Computed values

Bi in Ge(001) (strain −1.5%, Δμ_Sb = −0.5 eV) by LDA => specific surface energy 0.903 J m-2, critical Δμ for surface clearing -0.665 eV, distance to the nearest phase boundary 0.16 eV, E_segr -1.91 eV
LiMgHf2Sn2 in P-4m2 by DFT-PBE => theoretical density 8.19 g/cc, cohesive energy 3.97 eV per atom, DOS at the Fermi level 0.36 per eV per atom
Rb4SnO4 in P-1 by DFT-r2SCAN => volume per atom 22.6 Å³ per atom; vs experiment: volume = 22.45 Å³/atom (293 K, diffraction)
Td-TaIrTe4 by r2SCAN+rVV10 => exfoliation energy per unit area 22.6 meV/Å², exfoliation energy excluding the vdW contribution 5.1 meV/Å²
Pt2CuAl in Fm-3m, (111) slab by DFT-r2SCAN => surface energy γ 1.76 J m-2
HfSiS4 in C2/m by r2SCAN+rVV10 => theoretical density 4.09 g/cc, ΔE vs. competing phases 64 meV/atom, cohesive energy 5.18 eV per atom
Ti3OsGa5 in P-62m by DFT-r2SCAN => E_f -0.43 eV per atom
ordered BaCd0.8Zn1.2O3 in C2/m by DFT (LDA) => E_f -1.97 eV per atom
AcMg2PdSi in I4/mmm by DFT-r2SCAN => E_f -0.59 eV per atom
NiP in P6_3/mmc by DFT-r2SCAN => volume per atom 12.3 Å³ per atom; vs experiment: NiP (Pbca): volume = 12.72 Å³/atom (diffraction)
inverse perovskite Ba3PbO in Pm-3m, (110) slab by DFT-r2SCAN => surface energy γ 0.50 J m-2
SrSnS2 in P2_1/c by DFT-HSE06 => computed minimum direct band gap 2.00 eV
PbFeO3 in R3 by r2SCAN+U => E_f -1.37 eV per atom
HfPtAl in P-62m by DFT-r2SCAN => theoretical density 12.75 g/cc, ΔE vs. competing phases 8 meV/atom, cohesive energy 6.32 eV per atom, DOS at the Fermi level 0.66 per eV per atom
CaMgSi in I4/mmm, (112) slab by DFT-r2SCAN => work function Φ 3.87 eV
GdGaGe in P-6m2 by DFT-r2SCAN => volume per atom 20.9 Å³ per atom